First-principles data

We ran DFT-PBEsol on a neutral missing titanium atom (site 1 of 5) in monoclinic IrTi5Hf2Si8 [No. 6] (32-atom supercell) and found that its mean outward relaxation of the nearest neighbours around the defect is -0.136 angstrom and its maximum host-atom displacement is 0.191 angstrom. When a (11-20)-oriented surface of trigonal PtCrTe2 [No. 164] (8.3 Å thick film) is calculated with DFT-PBEsol, the magnetic moment is 0.76 μB per atom. When monoclinic Hf3As2 [No. 12] is calculated with SevenNet-l3i5 (machine-learned potential), the Debye temperature from elastic wave velocities is 253.6 K. When a neutral Cu interstitial in HfSSe [P3m1] (27-atom cell) is calculated with PBE+D3(BJ) (remark: doubtful), the net spin magnetisation per cell is 0.228 Bohr magnetons and the maximum local spin moment is 0.016 Bohr magnetons. We ran DFT-PBE on a sheet of AgCrP2Se6 [C2] (1 layer) and found that its effective mass of electrons is 0.55 m_0. When TiO2(B) [C2/m] is calculated with DFT-PBEsol, the V/N is 11.8 A^3/atom. In experiments on TiO2 (P42/mnm), the volume is 10.41 Å³/atom (diffraction). When a (10-10)-oriented surface of trigonal NbTiBa2S6 [No. 164] (17.5 Å thick film) is calculated with WC (remark: doubtful: it includes the strain energy of another functional's geometry), the E_surf is 0.34 J/m^2. When the (110) surface of Cs2Au2Br3Cl3 [Fmm2] (4.0 Å film) is calculated with DFT-PBE (remark: doubtful: the k-mesh, or the interpolation on it, may be too coarse), the computed band gap is 1.01 eV. When a (11-20)-oriented surface of hexagonal InAg [No. 187] (4.9 Å thick film) is calculated with DFT-PBE, the DOS within ~0.2 eV of EF is 0.574 states/eV per atom. When Os4GeSn3 [R3] is calculated with MACE-MPA-0 (machine-learned potential), the bulk modulus B is 176 GPa. When cubic ordered CdSe0.25S0.75 [No. 215] is calculated with DFT-PBE, the calculated density is 4.800 g/cm^3, the average nearest-neighbor distance ⟨dNN⟩ is 2.589 angstrom, the unit-cell parameter a is 6.002 angstrom, the avg. distance from Se to its 4 NNs is 2.660 angstrom and the avg. distance from S to its 4 NNs is 2.579 angstrom. When the (10-10) surface of cinnabar HgTe [P3121] (6.5 Å film) is calculated with HSE06@PBE, the CBM depth below vacuum is 4.07 eV. Measurements on HgTe (F-43m) find an electron affinity of 5.5 eV. We ran DFT (LDA) on a two-dimensional structure of rhombohedral GeI2 (germanium(II) iodide) [No. 166] (2L) and found that its ionisation energy is 5.79 eV. We ran DFT (LDA) on a two-dimensional structure of tetragonal CdCl2 (cadmium dichloride) [No. 115] (2L) and found that its CBM depth below vacuum is 4.99 eV. We ran DFT-PBEsol on a slab model of the (0001) surface of La (lanthanum metal) (~12 Å thick, outermost La replaced by Sm) and found that its average nearest-neighbor distance ⟨dNN⟩ is 3.642 angstrom, its thickness between the outermost atoms is 8.909 angstrom and its nearest-neighbor distance between a substituted site and the rest of the film is 3.642 angstrom. We ran DFT-PBE on a neutral Ir vacancy in FeIrMn2 [Fm-3m] (32-atom cell) and found that its mean outward relaxation of the nearest neighbours around the defect is -0.149 angstrom and its maximum host-atom displacement is 0.149 angstrom. When a sulfur substitutional on selenium (next to 3 Mo) in hexagonal MoTaSe4 [No. 187] (1 in every 16 substituted) is calculated with DFT-PBE (remark: doubtful: it includes the strain energy of another functional's geometry), the substitution energy E_sub is -0.29 eV. We ran DFT (r2SCAN) on AlCu [P-6m2] and found that its V/N is 13.2 A^3/atom. When AlCu (C2/m) is measured, the volume is 14.03 Å³/atom (diffraction). We ran HSE06@PBE on a (110)-oriented surface of orthorhombic AlGa2Sb3 [No. 20] (5.8 Å thick film) and found that its computed band gap is 0.64 eV. We ran DFT-PBEsol on a bromine substitutional on sulfur in rhombohedral dichromium trisulfide (1 in every 18 substituted) (remark: doubtful: the moment doesn't fit the electron count, so bands are partly filled on this k-mesh) and found that its net spin magnetisation per cell is 0.798 Bohr magnetons and its maximum local spin moment is 2.731 Bohr magnetons. We ran DFT-PBE on the (010) surface of Pb2SeTe [Pmc21] (22.6 Å film) and found that its ionisation energy is 3.44 eV. We ran DFT (r2SCAN) on a (100)-oriented surface of orthorhombic GeZrO4 [No. 65] (9.8 Å thick film) and found that its E_surf is 1.14 J/m^2. When a (11-20)-oriented surface of trigonal Ga3PAs2 [No. 156] (3.9 Å thick film) is calculated with PBE0@PBE, the CBM depth below vacuum is 3.02 eV. We ran DFT-PBEsol on Be3La2AsP3 [P-6m2] and found that its DOS within ~0.4 eV of EF is 0.219 states/eV per atom.